First-principles data

We ran vdW-DF-C09 on trigonal ordered CuIn$_{0.5}$Al$_{0.5}$O$_2$ in P-3m1 (pressurized to 1.5 GPa) and found that its calculated smallest direct gap is 1.190 eV.
We ran PBE0@PBE on tetragonal AgAuF$_4$ in I4/mcm ((001) biaxial strain, ε = -1%) and found that its calculated smallest direct gap is 3.839 eV.
We ran DFT (PBE) on orthorhombic AlTaO$_4$ in Cmmm (pressurized to 3 GPa) and found that its calculated smallest direct gap is 1.956 eV.
When monoclinic ScAlO$_3$ in C2/m ([100] axis strained uniaxially by -2.25%) is calculated with DFT (PBEsol), the calculated smallest direct gap is 4.427 eV.
In experiments on BiTaO4 (P-1) at ambient pressure, the band gap is 2.77 eV (powder, UV-visible diffuse reflectance). We ran TPSS on tetragonal BiTaO$_4$ in I-4m2 (pressurized to 5 GPa) and found that its calculated smallest direct gap is 2.502 eV.
We ran r2SCAN meta-GGA on tetragonal BaMoS$_4$ in I4$_1$/a ([001] axis strained uniaxially by -3%) and found that its calculated smallest direct gap is 1.380 eV.
When rhombohedral NaAlSSe in R3m (constrained to the AgAlSSe lattice) is calculated with HSE06 hybrid DFT, the calculated smallest direct gap is 2.192 eV.
When orthorhombic InSc$_2$N$_3$ in Immm is calculated with DFT (PBEsol), the calculated smallest direct gap is 1.575 eV.
When trigonal LaYO$_3$ in P3m1 is calculated with r2SCAN meta-GGA, the calculated smallest direct gap is 4.893 eV.
In experiments on NaBr (Fm-3m), the band gap is 7.5 eV (NaCl structure). When rock-salt NaBr in Fm-3m is calculated with DFT (PBEsol), the calculated smallest direct gap is 4.072 eV.
As measured, BN (hexagonal (h-BN), P63/mmc) has a smallest direct gap of 6.45 eV (film, doped, 300 K, photocurrent excitation spectroscopy). We ran GW (G₀W₀@PBEsol) on h-BN ((0001) biaxial strain, ε = -1.5%) and found that its calculated smallest direct gap is 5.279 eV.
In the lab, Pb2ScNbO6 (alloy, Pm-3m) shows a band gap of 3.2 eV (optical absorption edge). We ran r2SCAN meta-GGA on Pb2ScNbO6 in Pmm2 and found that its calculated smallest direct gap is 2.713 eV.
We ran WC on orthorhombic ordered Na$_{0.5}$Li$_{0.5}$MgF$_3$ in Amm2 and found that its calculated smallest direct gap is 7.117 eV.
When orthorhombic Li$_4$ZrS$_3$O in Cmc2$_1$ ([100] axis strained uniaxially by +1.6%) is calculated with r2SCAN meta-GGA, the calculated smallest direct gap is 2.968 eV.
We ran DFT (PBE) on tetragonal Cu$_2$ZnSnS$_4$ in I-4 ([100] axis strained uniaxially by +4.5%) (remark: doubtful: the gap is so narrow that the bands may be crossed or inverted) and found that its calculated smallest direct gap is 0.026 eV.
When tetragonal BaAg$_2$Se$_2$ in I4/mmm ((001) biaxial strain, ε = -2%) is calculated with HSE06@PBE, the calculated smallest direct gap is 1.698 eV.
Experimentally, Ga2O3 (R-3c) has a smallest direct gap of 5.3 eV (α (corundum)). We ran HSE06@PBE on α-Ga$_2$O$_3$ in R-3c and found that its calculated smallest direct gap is 4.636 eV.
When trigonal HfSnS$_4$ in P-3m1 (+2.4% biaxial strain in (0001), no Poisson relaxation) is calculated with PBE0, the calculated smallest direct gap is 3.281 eV.
We ran PBE+D3(BJ) on a 2D sheet of LiO$_4$Br and found that its calculated smallest direct gap is 3.394 eV.
When Ca6N2PSb in P4/mmm (on the lattice of Ca6N2PAs) is calculated with PBE0@PBE, the calculated smallest direct gap is 2.140 eV.
Measurements on unstrained GaN (P63mc) find a band gap of 3.5 eV (bulk). We ran GW (G₀W₀@PBEsol) on wurtzite GaN in P6$_3$mc ((10-10) biaxial strain, ε = +0.8%) and found that its calculated smallest direct gap is 2.692 eV.
We ran HSE06 hybrid DFT on rhombohedral Sc$_3$PO$_7$ in R3m and found that its calculated smallest direct gap is 6.944 eV.
When monoclinic ordered Ga$_{0.5}$Al$_{0.5}$Sb in Cm ([010] axis strained uniaxially by +1.5%) is calculated with HSE06@PBE, the calculated smallest direct gap is 1.012 eV.
When tetragonal Bi$_2$O$_2$Se in I4/mmm is calculated with RPBE, the calculated smallest direct gap is 1.565 eV.